First-principles data

Calculations on Ti<sub>3</sub>Se<sub>4</sub>Te<sub>2</sub> (P-3m1) with PBE+D3(BJ) yield an a of 3.542 Å and a unit-cell edge length c of 18.20 Å.
With r2SCAN, we obtain for SnNaSb (P6<sub>3</sub>mc) an a of 4.323 Å and a unit-cell edge length c of 11.79 Å.
Calculations on ordered Hf<sub>0.5</sub>Zr<sub>0.5</sub>Se<sub>2</sub> (C2/m) with PBE+D3(BJ) yield an a of 13.72 Å, a lattice constant b of 3.730 Å, a unit-cell edge length c of 6.449 Å, a density ρ of 6.674 g/cc, a mean nearest-neighbour distance of 2.669 Å and a cell angle beta (conventional cell) of 118.0 deg.
Calculations on AlGa<sub>2</sub>In<sub>2</sub>P<sub>5</sub> (R3m) with PBE yield an a of 4.019 Å and a unit-cell edge length c of 49.38 Å.
Calculations on epsilon-Cu3Sn (Pmmn) with PBEsol yield an a of 4.264 Å, a lattice constant b of 5.443 Å, a unit-cell edge length c of 4.776 Å, a density ρ of 9.269 g/cc, a mean nearest-neighbour distance of 2.598 Å and a smallest interatomic separation of 2.566 Å. As measured, Cu3Sn (Pmmn) has a = 4.32, b = 5.49, c = 4.74 Å (diffraction, on the paper's own axes) and a density of 8.9 g/cm³ (orthorhombic Cu3Ti type).
With PBE, we obtain for InAgY (I4mm) an a of 3.489 Å, a unit-cell edge length c of 11.60 Å, a density ρ of 7.332 g/cc, a mean nearest-neighbour distance of 3.034 Å and a smallest interatomic separation of 2.978 Å.
With PBEsol, we obtain for Si<sub>B</sub> in a sheet of boron nitride (biaxially strained in plane by +1.6%, doped at 1 in 16) an a of 2.544 Å, a z<sub>max</sub> − z<sub>min</sub> of the atomic positions of 0.931 Å, an average distance from the impurity site to the 3 nearest atoms of 1.716 Å and an areal strain based on area per atom of 0.000 %.
With PBEsol, we obtain for Ge<sub>Si</sub> (site 3 of 4) in ordered Sn<sub>0.2</sub>Si<sub>0.8</sub>C (P3m1) (1 of 12 replaced) an a of 3.185 Å, a unit-cell edge length c of 13.10 Å, an average distance from the impurity site to the 4 nearest atoms of 1.996 Å and a relative change in volume per atom of 0.912 %.